First-principles data

[r²SCAN] TiMo (#221): magnetic moment per atom = 0.0 Bohr magnetons per atom
[r²SCAN+rVV10] NaBe₂(BO₃)Cl₂ (#155): modulus of rigidity = 35 GPa, elastic modulus = 88 GPa
[r²SCAN] BaSbO2Cl (Cmcm): cell volume per atom = 21 Å3/atom; vs experiment: volume = 20.63 Å³/atom (diffraction)
[r²SCAN] BaTaN₂ (#129): density ρ = 8.34 g cm⁻³, E_compound − E_competing phases = 152 meV atom⁻¹, total density of states (TDOS) at E_F = 0.46 per eV per atom
[GGA-PBE] Ta₄BTe (#63): magnetic moment per atom = 0.0 Bohr magnetons per atom
[r²SCAN+U] coulsonite (FeV₂O₄): largest local moment = 3.32 μB, J_s = 0.00 T; vs experiment: saturation moment per atom = 0.151 μB (spinel, 4 K)
[r²SCAN] NaPrTiO4 (P4/nmm): E_form = -3.2 eV atom⁻¹
[DD-r²SCANH with spin-orbit coupling] Cs₂SnI₄ (#139): calculated band gap E_g = 1.2 eV